Calculated properties

HSE06@PBE predicts that AlGa3P2As2 [Pm] has a calculated band gap of 1.99 eV.

revPBE gives a (10-11) film of Li3Al2 (about 11 Å thick ({411} on the underlying cubic axes), with Cd for the outermost Li) a calculated band gap of 0.00 eV.

HSE06@PBE predicts that a (11-20) slab of magnesium dioxide [R-3m] (7.9 Å slab) has a calculated band gap of 4.24 eV. In experiments on MgO2 (Pa-3), the optical gap is 4.41 eV (nanostructure, UV-Vis absorption).

r2SCAN gives a nanosheet of TiMgSnTe4 [R3m] (2L) a calculated band gap of 0.00 eV.

HSE06 gives ordered Sc0.5Al0.5N [Pmmn] a calculated band gap of 1.98 eV.

PBEsol predicts that the (010) surface of LaSbO4 [Pbcn] (19.4 Å film) has a calculated band gap of 2.76 eV.

PBEsol predicts that thorium digermanide [Cmmm] has a calculated band gap of 0.00 eV.

HSE06@PBE gives the (11-20) surface of BAlAsBi [R3m] (3.9 Å film) a calculated band gap of 1.73 eV.

r²SCAN+D4 gives a (110) slab of ordered Zn0.5Cd0.5O [P4/mmm] (4.5 Å slab) a calculated band gap of 0.42 eV.

r2SCAN predicts that a (100) slab of tetragonal copper cadmium germanium selenide (5.7 Å slab) has a calculated band gap of 1.01 eV. Experimentally, bulk Cu2CdGeSe4 (I-42m) has a band gap of 1.29 eV (300 K).

HSE06 predicts that indium monoarsenide [Pa-3] has a calculated band gap of 0.00 eV. In the lab, InAs (F-43m) shows a band gap of 0.35 eV (bulk).

r2SCAN predicts that MoTiP2 [Imm2] has a calculated band gap of 0.00 eV.

HSE06 gives BaSc2B2O7 [R32] a calculated band gap of 5.77 eV.

PBE predicts that CuPt [P-6m2] has a calculated band gap of 0.00 eV.

HSE06@PBE predicts that a (11-20) slab of HgPbS2 [R3m] (6.1 Å slab) has a calculated band gap of 2.12 eV.

LDA gives a (100) slab of PtNi (≈9-Å-thick layer, film plane {111} in the underlying cubic frame, outermost Pt exchanged for Ru) a calculated band gap of 0.00 eV.

PBE predicts that the (100) surface of HInO2 [Pmn21] (9.9 Å film) has a calculated band gap of 1.75 eV. Measurements on HInO2 (Pmn21) find an optical gap of 3.7 eV (at an unstated temperature, by diffuse reflectance, on a powder).

HSE06 predicts that Pb2Sr3Ba3S2 [P-4m2] has a calculated band gap of 0.00 eV.

HSE06 predicts that a (001) slab of InSc2N3 (roughly 10 Å in thickness, corresponding to a {110} face of the cubic parent) has a calculated band gap of 1.63 eV.

HSE06@PBE predicts that Tl3AsSeS2 [Cm] has a calculated band gap of 1.49 eV.

r2SCAN gives a (110) slab of AlPdLi2 [F-43m] (10.8 Å slab) a calculated band gap of 0.00 eV.

HSE06@PBE gives KO3Cl phase II a calculated band gap of 6.70 eV. When KO3Cl (P21/m) is measured, the band gap is 8.0 eV (reflection and photoemission yield spectra).

r2SCAN gives ordered Ge1.5Si1.5N4 [Pm] a calculated band gap of 3.81 eV.

PBE0@PBE predicts that a (0001) slab of rhombohedral diindium trioxide (7.4 Å slab) has a calculated band gap of 3.56 eV. As measured, bulk In2O3 (corundum type, R-3c) has a band gap of 3.0 eV (approximate).

PBE gives a (001) slab of B19 PdTi [Pmma] (9.8 Å slab) a calculated band gap of 0.00 eV.

HSE06 gives a nanosheet of GaAlIn2Se4 a calculated band gap of 2.31 eV.

LDA gives NiIrRu2Si8 [P2/m] a calculated band gap of 0.00 eV.

WC gives ordered PbSe0.75S0.25 [Pm-3m] a calculated band gap of 0.23 eV.

HSE06@PBE gives a nanosheet of Bi2Te2Se [R3m] (2L) a calculated band gap of 0.90 eV. Measurements on bulk Bi2Te2Se (kawazulite, rhombohedral tetradymite-type, R-3m) find a band gap of 0.3 eV (single crystal, 295 K, infrared reflectance with Kramers-Kronig analysis).

PBE+U gives H4Pb2CuO4BrCl [P4mm] a calculated band gap of 1.58 eV.

r2SCAN predicts that Pb2SSe [P4/nmm] has a calculated band gap of 0.51 eV. In experiments on PbS0.5Se0.5 (alloy, Fm-3m), the band gap is 0.33 eV (300 K).

PBE gives Al5Pt2Ni2Ir [Cm] a calculated band gap of 0.00 eV.